Simulation summary

Crystal & Symmetry & Case & measured & Theory & Atomic volume [Å^3/atom] \\
\hline
Ge$_2$TiO$_6$ & I4/mmm & - & - & PBEsol & 9 \\
zinc blende InP & - & -2% biaxial strain in the (001) plane & unstrained InP (F-43m): volume 25.27 Å³/atom (diffraction) & LDA & 25 \\